Computed values

Task: estimate the PBEsol result for Mo2GaC MAX phase (space group P63/mmc) (+2% uniaxial strain along [1-100], other dimensions held).
Answer: lowest Γ-point phonon frequency excluding acoustic modes (imaginary reported as negative) 77.93 1/cm

Task: estimate the r2SCAN result for Na2ScO6I (space group R-3).
Answer: atomic volume 11.6 Å3/atom

Task: estimate the r²SCAN+D3(BJ)-ATM+SOC result for Al2TeS4 (space group C2/m).
Answer: hole conductivity effective mass (directional harmonic mean) 0.999 m₀

Task: estimate the PBEsol result for Mg₂Hg₂ZnS₅ (space group R3m) (ε_biax = -2.25% in the (112̄0) plane).
Answer: atomic volume 22.5 Å3/atom

Q: What does HSE06 give for BaMn₂SbAs (space group I4mm) (remark: not the ground state; doubtful: it relaxed to a cell whose proportions differ from the given one's by over 8%)?
A: The lowest Γ-point phonon frequency excluding acoustic modes (imaginary reported as negative) is 56.67 1/cm.

Q: What does r2SCAN give for monoclinic copper germanium sulfide (under biaxial strain of +1.5% in the (001) plane, other dimensions fixed)?
A: The calculated lowest direct band-gap energy E_dir is 0.315 eV.
Experiment gives unstrained Cu2GeS3 (Cc) a band gap of 1.59 eV (exciton photoluminescence).

Task: estimate the HSE06+BSE result for YInGe₂O₇ (space group C2).
Answer: BSE refractive index at 589 nm 1.948

Task: estimate the r²SCAN+rVV10 result for NiCo5 (space group P2/m).
Answer: atomic volume 10.6 Å3/atom

Task: estimate the MACE-MPA-0 (machine-learned potential) result for La2LuScO6 (space group P-6m2).
Answer: modulus of rigidity (Hill average) 33.00 GPa, E_Hill 89.35 GPa, elastic modulus C11 144.9 GPa, elastic modulus C12 94.75 GPa, elastic modulus C13 44.36 GPa and elastic modulus C33 270.1 GPa

Q: What does MACE-MPA-0 (machine-learned potential) give for Ga5N3As2 (space group R3m) (at 5 GPa) (remark: doubtful: it relaxed to a cell whose proportions differ from the given one's by over 8%; without LO-TO splitting)?
A: The maximum zone-center phonon frequency (no LO-TO splitting) is 613 1/cm.

Q: What does SevenNet-0 (machine-learned potential) give for Mn₂Fe₂Ni (space group I4mm) ([001] axis strained uniaxially by +0.5%)?
A: The lowest Γ-point phonon frequency excluding acoustic modes (imaginary reported as negative) is 126.7 1/cm.

Q: What does HSE06 give for Sr₅CaGa₄As₈ (space group C2)?
A: The Γ-point frequency of the computational cell's topmost phonon branch is 247.1 1/cm and the E_mix (ref. Ca₃Ga₂As₄ and Sr₃Ga₂As₄, both C2/c) is -7.518 meV per atom.